- BaSrY2O5 (P-1, No. 2), P-1 configuration, 0% heteroatomic pairs: SevenNet-l3i5+D3(BJ) (machine-learned potential) volume 16.8 Å³ per atom
- Cd2SeTe (P4/nmm, No. 129): rev-vdW-DF2 density of states within about 0.2 eV of the Fermi level 0.355 states/eV per atom
- C36H30N4 (P-1, No. 2), under 2 GPa: r2SCAN+D3(BJ) (remark: without LO-TO splitting) highest zone-center phonon 3263 cm⁻¹
- ZrTi5C4 (P3m1): r2SCAN+D3(BJ)-ATM calculated band gap 0.00 eV
- Mn3As2O8 (P-1): hybrid DFT (HSE06) (remark: not the ground state) formation energy -1.68 eV per atom; vs observed: Mn3As2O8 (phase not stated): formation enthalpy = -2366.3 kJ/mol (single crystal, 298.15 K)
- KMn2Br7 (Cmmm, No. 65): hybrid DFT (HSE06) (remark: not the ground state) magnetic moment 0.80 μB per atom
- Cd2Sn2S3Se (R-3m, No. 166): DFT (PBEsol) formation energy -0.48 eV per atom
- Heusler MnNi2Sb (Fm-3m): PET-OMat-S (machine-learned potential) volume 13.9 Å³ per atom; vs observed: volume = 13.50 Å³/atom (diffraction)